Calculated properties

| compound | space group | case | theory | remark | result | experiment |
|---|---|---|---|---|---|---|
| manganese aluminium boride MAB phase(100) | - | film thickness 5.7 Å | DFT (PBEsol) | - | density of states within about 0.2 eV of the Fermi level 0.545 states/eV per atom; spin polarisation near the Fermi level -23.37 %; largest spin moment on one atom 2.023 μB | - |
| In$_{6}$Ga$_{6}$S$_{6}$TeSe$_{5}$ | P31m | - | PET-OMat-S+D3(BJ) (machine-learned potential) | - | bulk modulus 29 GPa | - |
| HgZn5Te6 | Cm | (010) surface, 13.0 Å film | SevenNet-0 (machine-learned potential) | - | surface energy 0.20 J/m² | - |
| SnPtS$_{4}$ | P2/m | two-dimensional crystal, 2L | PBE+D3(BJ) | - | ionization potential 6.08 eV | - |
| Cd$_{4}$Hg$_{2}$SSe$_{5}$ | P3m1 | iodine at the selenium position (site 2 of 5), site fraction 1/15 | DFT (PBE) | - | lattice constant a 4.415 Å; lattice constant c 21.54 Å; mean distance from the doped site to its 4 nearest neighbours 3.090 Å; change in volume per atom 2.482 % | - |
| NiFe | P4/nmm | (110) surface, 3.5 Å film | DFT-LDA | - | calculated band gap 0.00 eV | - |
| MgSb2O6 | P42/mnm | - | r2SCAN meta-GGA | - | volume 11.2 Å³ per atom | volume 10.97 Å³/atom (diffraction) |
| skutterudite iridium triantimonide | - | - | HSE06 hybrid DFT | - | calculated widest gap near the Fermi level 0.736 eV; calculated gap between filled and empty levels 0.736 eV | - |
| Ga$_{5}$AlN$_{6}$ | Cm | indium at the gallium position (site 2 of 5), site fraction 1/20 | HSE06@PBE | - | calculated widest gap near the Fermi level 3.085 eV; calculated gap between filled and empty levels 3.085 eV | - |
| B2Te5 | I4/m | (100) surface, 3.8 Å film | revPBE | doubtful: it includes the strain energy of another functional's geometry | surface energy 0.19 J/m² | - |
| MoSi | P2$_{1}$3 | bismuth at the silicon position, 12.5% Bi-doped | r2SCAN meta-GGA | - | lattice constant a 4.950 Å; mean distance from the doped site to its 13 nearest neighbours 2.926 Å; change in volume per atom 5.606 % | - |
| Zn$_{2}$In$_{2}$Se$_{3}$S | P4/mmm | - | DFT (PBEsol) | - | calculated band gap 0.00 eV | - |
| GeSi3 | R3m | (11-20) surface, 7.8 Å film, hydrogen-capped | r2SCAN meta-GGA | - | distance between the film's outermost nuclei other than H 5.841 Å; shortest distance between two atoms other than H 2.342 Å | - |
| CuAl2-type Zr$_{2}$Rh | - | gold at the rhodium position, site fraction 1/8 | DFT (PBEsol) | - | substitution energy 0.38 eV | - |
| SnSi$_{2}$Ge$_{3}$ | Cm | neutral interstitial tin, pure-element reservoirs, 36-atom supercell | r2SCAN meta-GGA | doubtful: it includes the strain energy of another functional's geometry | formation energy 4.45 eV | - |
| Si$_{5}$C$_{4}$Ge | I-4 | indium at the silicon position (4-fold site), site fraction 1/20 | DFT (PBEsol) | - | calculated widest gap near the Fermi level 0.786 eV; calculated gap between filled and empty levels 0.000 eV | - |